Computed values

MgV$_2$O$_4$ [Pbcm] by r2SCAN meta-GGA → Néel transition temperature 301 K, magnon bandwidth 174 meV, max. magnon speed 50 km/s, slowest magnon speed 17 km/s; vs measured: MgV2O4 (Fd-3m): Néel temperature = 42 K (by neutron diffraction, on a single crystal)
Co$_2$RhAl$_3$ [P4/mmm] by r²SCAN with spin–orbit coupling → μ$_{orb}$ of Co (spins ∥ c) 0.019 Bohr magnetons, Co orbital moment for magnetization along the a axis 0.021 Bohr magnetons
RuSbAs [Pmn2$_1$] by HSE06 with spin–orbit coupling → thermopower of the undoped material at 300 K assuming DOS-proportional scattering 147 μV K⁻¹, thermopower of the undoped material at 600 K assuming DOS-proportional scattering -113 μV K⁻¹, thermopower of the undoped material at 900 K assuming DOS-proportional scattering -167 μV K⁻¹
V$_2$MoAl [P4$_2$/mmc] by r2SCAN meta-GGA → universal anisotropy factor A$_U$ 0.88
Ni$_2$Pt$_9$Au [P4/mmm] by r²SCAN with spin–orbit coupling → μ$_{orb}$ of Ni (spins ∥ c) 0.026 Bohr magnetons
Ti$_4$Mn$_3$Al [P4/mmm] by r2SCAN meta-GGA → magnon bandwidth 585 meV, stiffness constant D in the magnon dispersion E = Dq² 1300 meV Å², micromagnetic exchange stiffness 7.3 pJ/m
BiScS$_3$ [P2$_1$/m] by HSE06 with spin–orbit coupling → intrinsic conductivity per unit relaxation time (σ/τ) at T = 600 K 1e-05 ×10¹⁸ per Ω m s
V$_4$OF$_{11}$ [P1] by r²SCAN with spin–orbit coupling → magnetic anisotropy constant K 0.029 MJ/m³, MCA energy 0.0091 meV per magnetic atom